DFT results

We ran HSE on triclinic Zr8OsRu (#2) (uniaxial [001] strain of -0.8%) and found that its DOS near EF (about ±0.2 eV) is 0.835 states/eV per atom, its strain energy per atom is 0.729 meV atom⁻¹ and its σ_uniaxial (tensile > 0) is -1.599 GPa.
We ran PET-OMAD-S (machine-learned potential) on CaZnGe (P63/mmc) and found that its elastic stiffness coefficient c44 is 37.24 GPa, its ν_VRH is 0.189, its longitudinal sound speed in the polycrystalline material is 4.790 km s⁻¹, its aggregate shear-wave velocity VS is 2.966 km s⁻¹ and its Debye temperature from elastic constants is 353.3 K.
When antiferrodistortive SrTiO3 (3 GPa) is calculated with HSE, the calculated band gap is 3.40 eV. In the lab, SrTiO3 (perovskite, I4/mcm) at ambient pressure shows a band gap of 3.22 eV (single crystal, 8 K, photoluminescence).
We ran rVV10 on monoclinic C5FeO5 (#15) (6 GPa) (remark: doubtful) and found that its harmonic mean of the directional hole effective masses is 3.176 m₀.
When monoclinic GeF4 (#15) is calculated with r²SCAN+D3(BJ), the calculated direct gap Eg,dir is 6.618 eV.
When orthorhombic Y4PtAl3 (#25) (-3% isotropic strain within the (010) plane) is calculated with DFT-LDA, the DOS near EF (about ±0.2 eV) is 0.873 states/eV per atom.
We ran rSCAN on monoclinic Ge7Si (#8) (uniaxial [100] strain of +2.25%) and found that its average volume per atom is 22.9 Å3/atom.
We ran OFR2 on rhombohedral KReBr6 (#148) (-3% isotropic strain within the (0001) plane) and found that its net magnetic moment μ is 0.25 μB/atom.
When cubic CeAu2In (#225) is calculated with HSE, the net magnetic moment μ is 0.25 μB/atom.
When tetragonal MgLi2PbS4 (#121) is calculated with HSE, the average volume per atom is 22.6 Å3/atom.
When cubic CaGeBr6 (#225) is calculated with GW (G₀W₀@r²SCAN), the calculated band gap is 2.08 eV.
We ran r²SCAN on monoclinic In2B2PAs3 (#8) (-0.75% isotropic strain within the (010) plane) and found that its distance from In to its farthest first-shell neighbor is 2.616 Å and its strain perpendicular to the (010) plane is 0.520 %.
We ran DFT-LDA on monoclinic CoIrNi2Cu2 (#12) (using the CoIrPt2Cu2 cell parameters) and found that its DOS near EF (about ±0.2 eV) is 1.300 states/eV per atom, its spin polarisation near the Fermi level is -51.58 % and its largest atomic spin magnetic moment is 1.806 μB.
When RhPd (I41/amd) is calculated with GGA-PBEsol, the DOS near EF (about ±0.2 eV) is 1.703 states/eV per atom and the Fermi-surface average of vF is 3.061 10⁵ m/s.
When rhombohedral Mg4Pt2PdCu (#166) is calculated with GGA-PBEsol, the lowest zone-center optical phonon frequency (negative if imaginary) is 69.77 1/cm.
When rhombohedral BiAlO3 (uniaxial [11-20] strain of -1.2%) is calculated with HSE, the lattice parameter a is 5.376 Å, the unit-cell parameter c is 13.38 Å, the crystallographic density Dx is 8.533 g/cm^3, the average nearest-neighbor distance is 1.940 Å, the shortest O–neighbor distance in the first coordination shell is 1.860 Å and the distance from O to its farthest first-shell neighbor is 2.021 Å. Experimentally, unstrained BiAlO3 (R3c) has a = 5.375, c = 13.391 Å (powder). Experimentally, unstrained BiAlO3 (perovskite, R3c) has a density of 8.201 g/cm³ (from unit-cell volume).
When CsKPdSi2 (P-6m2) is calculated with LMBJ, the calculated direct gap Eg,dir is 0.867 eV.
When monoclinic ZrO2 (#14) (shear strain of +6.75% between the [100] and [010] directions) is calculated with HSE, the effective mass of electrons is 1.87 m₀.
When tetragonal Mg3CdSn2Se6 (#99) is calculated with rev-vdW-DF2, the ΔHf is -0.56 eV per atom.
When VPbO2 (R-3m) (spins up-up-down-down) is calculated with r²SCAN, the net magnetic moment μ is 0.00 μB/atom.
When thortveitite-type Sc2Ge2O7 (C2/m) (at 6 GPa) is calculated with GGA-PBEsol, the median optical transition energy E_med is 8.776 eV.
We ran BLYP+U on rhombohedral KSbF6 (#148) (using the KUF6 cell parameters) (remark: doubtful) and found that its calculated band gap is 4.46 eV.
When monoclinic Cu5Ge (#12) is calculated with MACE-MPA-0 (machine-learned potential), the ΔHf is -0.01 eV per atom.
We ran OFR2 on hexagonal Sc2TiO (#194) and found that its average volume per atom is 15.7 Å3/atom.